DFT results

At the PBE+D3 level, AlB2-type VB2 (space group P6/mmm) shows an isotropic shear modulus of 264 GPa, an E_iso of 613 GPa, an isotropic transverse contraction ratio of 0.162, an elastic constant C11 of 725 GPa, an elastic constant C12 of 123 GPa and an elastic constant C13 of 134 GPa. As measured, VB2 (P6/mmm) has a Young's modulus of 510 GPa. According to B3LYP, spinel HgCr₂S₄ has a unit-cell parameter a of 10.450 Å. Experimentally, HgCr2S4 (Fd-3m) has a = 10.237 Å (spinel). According to SCAN, α-BiB₃O₆ has a ΔEf of -2.3 eV atom⁻¹. At the HSE06 level, InSb (remark: without LO-TO splitting) shows a highest optical phonon frequency at Γ of 177 cm-1. As measured, InSb (F-43m) has a highest zone-centre phonon of 179.6 cm⁻¹ (zincblende, 300 K, polarized micro-Raman). At the HSEsol level, monoclinic Ga₂S₃ (remark: the highest of several in any direction) shows a LO(Γ) frequency of 443 cm-1. In experiments on Ga2S3 (γ, F-43m), the zone-centre LO phonon is 10.8 THz (298 K, infrared reflectivity). According to HSE06, monoclinic Tl₂SnS₃ (space group C2/m) (geometry optimized at the r²SCAN+rVV10 level) has a calculated Eg (direct) of 1.48 eV. In the lab, it shows a band gap of 1.44 eV (monoclinic). According to RPBE, CsCl-type YMg has an elastic constant C33 of 51.7 GPa, an elastic constant C44 of 37.6 GPa and an elastic constant C66 of 37.6 GPa. Experiment gives it a C44 of 39 GPa. At the CAM-B3LYP level, kesterite-type Cu₂ZnSnS₄ (using the r²SCAN-relaxed structure) shows a calculated Eg (direct) of 3.96 eV.